First-principles data

CuPt-ordered GaAlAs<sub>2</sub>, tellurium incorporated on the arsenic sublattice (next to 1 Al and 3 Ga), 1 in 14; PBE+D3(BJ); computed maximum gap around the Fermi energy 0.603 eV; computed energy separation between the highest filled and lowest empty states 0.000 eV
Sc3InN4 [C2/m]; HSEsol; computed maximum gap around the Fermi energy 1.819 eV; computed energy separation between the highest filled and lowest empty states 1.819 eV
Na4AgCl5 [Immm]; LDA; computed maximum gap around the Fermi energy 2.299 eV; computed energy separation between the highest filled and lowest empty states 2.299 eV
demicheleite-(Cl) (bismuth sulfochloride), neutral sulfur-site vacancy, 24-atom cell; PBE+D3(BJ); computed maximum gap around the Fermi energy 1.543 eV; computed energy separation between the highest filled and lowest empty states 1.543 eV [experimental value: undoped BiSCl (Pnma): band gap = 1.89 eV (experimental value quoted from Springer Materials)]